DFT results

With optB88-vdW, we obtain for the (101) surface of YB4 (space group P4/mbm) (3.5 Å film) a calculated band gap E_g of 0.0 eV. In the lab, bulk YB4 (tetragonal, P4/mbm) shows a band gap of 0 eV (a metal, no gap).
With hybrid DFT (HSE06), we obtain for Ga2S2Se2Zn (space group P1) a calculated band gap E_g of 2.9 eV.
Calculations on a (010) surface slab of S2Si (thickness of about 12 Å, with substitution of the outermost S by Te) with hybrid DFT (HSE06) yield a calculated band gap E_g of 2.7 eV.
With B3PW91, we obtain for ordered BaAs1.5P1.5 (space group Cm) a calculated band gap E_g of 1.5 eV.
Calculations on the (1 1 0) face of Heusler Pd2SnY (7.1 Å slab) with DFT (r2SCAN) yield a calculated band gap E_g of 0.0 eV. Experiment gives bulk Pd2SnY (Fm-3m) a band gap of 0 eV (a metal, no gap).
Calculations on C11b PdTi2 with TM yield a calculated band gap E_g of 0.0 eV.
With rVV10, we obtain for a two-dimensional (2D) nanosheet of tetragonal H4IN (1-layer) a calculated band gap E_g of 4.1 eV.
Calculations on platinum tin vanadium selenide (PtSn2V2Se10) (space group Cm) with rVV10 (remark: doubtful) yield a calculated band gap E_g of 0.0 eV.
Calculations on the (0001) face of Sc4Ir3 intermetallic (space group R-3m) (7.3 Å slab) with hybrid DFT (HSE06) yield a calculated band gap E_g of 0.0 eV.
Calculations on the (1 0 1) face of barium aluminum telluride (BaAl2Te4) (space group P4/nbm) (7.8 Å slab) with HISS yield a calculated band gap E_g of 2.9 eV.
With hybrid DFT (HSE06), we obtain for Sc3PtNi2 (space group P4/mmm) a calculated band gap E_g of 0.0 eV.
Calculations on PtPd3 intermetallic (space group I4/mmm) with r2SCAN+SOC yield a calculated band gap E_g of 0.0 eV.
With HSE12, we obtain for ordered HgS0.75Se0.25 (space group Pmn21) a calculated band gap E_g of 0.6 eV.
Calculations on the (1 1 0) face of Pd2AgSn intermetallic (space group Fm-3m) (6.8 Å slab) with PBEsol+DMFT yield a calculated band gap E_g of 0.0 eV.
With MS-PBEl, we obtain for the (0 1 0) face of Ti3ZnAl intermetallic (space group Cmcm) (10.3 Å slab) a calculated band gap E_g of 0.0 eV.
Calculations on the (1 0 0) face of ordered AlP0.4As0.2Sb0.4 (space group Imm2) (6.1 Å slab) with hybrid DFT (HSE06) yield a calculated band gap E_g of 0.7 eV.
Calculations on the (001) surface of PdCu2 (space group I4/mmm) (4.5 Å film) with hybrid DFT (HSE06) yield a calculated band gap E_g of 0.0 eV.
Calculations on yttrium rhodium phosphide (YRh3P) (space group I4mm) with r2SCAN+SOC yield a calculated band gap E_g of 0.0 eV.
With rMS-RPBEl, we obtain for mercury zinc sulfide (Hg2ZnS3) (space group Cmc21) a calculated band gap E_g of 0.5 eV.
With HSEsol, we obtain for the (10-10) surface of La3RuIn (space group P63/mmc) (6.5 Å film) a calculated band gap E_g of 0.0 eV.
With r2SCAN+SOC, we obtain for Ti4CuBi2 intermetallic (space group I4/mcm) a calculated band gap E_g of 0.0 eV.
With DFT (r2SCAN), we obtain for the (10-11) face of AlB2-type B2V (space group P6/mmm) (11.7 Å slab) a calculated band gap E_g of 0.0 eV. Experimentally, bulk B2V (P6/mmm) has a band gap of 0 eV (a metal, no gap).
With hybrid DFT (HSE06), we obtain for MoWO4F4 (space group C2/m) a calculated band gap E_g of 4.1 eV.
Calculations on the (1 0 0) face of Co2Pt5Ni3 intermetallic (space group C2/m) (8.1 Å slab) with DFT (r2SCAN) yield a calculated band gap E_g of 0.0 eV.